{"compound": "Al2AsSb", "space_group": "#156", "method": "GGA-PBE", "volume [Å³/atom]": 27}
{"compound": "NiAl", "space_group": "#166", "method": "EAM (force field)", "volume [Å³/atom]": 12, "experiment": "NiAl (Pm-3m): volume = 11.96 Å³/atom (diffraction)"}
{"compound": "C40 TaSi2", "space_group": "#181", "method": "PET-OMat-S (machine-learned potential)", "volume [Å³/atom]": 15, "experiment": "volume = 14.47 Å³/atom (diffraction)"}
{"compound": "Cd8TeSe6S", "space_group": "F-43m", "method": "PET-OMat-S+D3(BJ) (machine-learned potential)", "volume [Å³/atom]": 29}
{"compound": "InGa3O6", "space_group": "#8", "method": "GGA-PBE", "volume [Å³/atom]": 12}
{"compound": "Ag4B3C", "space_group": "#187", "method": "GGA-PBEsol", "volume [Å³/atom]": 12}
{"compound": "Sc2O3", "space_group": "#167", "method": "GGA-PBEsol", "volume [Å³/atom]": 12, "experiment": "Sc2O3 (Ia-3): volume = 11.96 Å³/atom (diffraction)"}
{"compound": "Li2Ga2SiGe", "space_group": "#115", "method": "vdW-DF-C09", "volume [Å³/atom]": 17}
{"compound": "Ni2GeSi", "space_group": "#11", "method": "MACE-MPA-0 (machine-learned potential)", "volume [Å³/atom]": 13}
{"compound": "MgTiAgTl", "space_group": "#216", "method": "PET-OMat-S (machine-learned potential)", "volume [Å³/atom]": 20}
{"compound": "SnGeSi8C10", "space_group": "#21", "method": "GGA-PBE", "volume [Å³/atom]": 11}
{"compound": "Sr2ZrSnO6", "space_group": "#87", "method": "GGA-PBE", "volume [Å³/atom]": 14}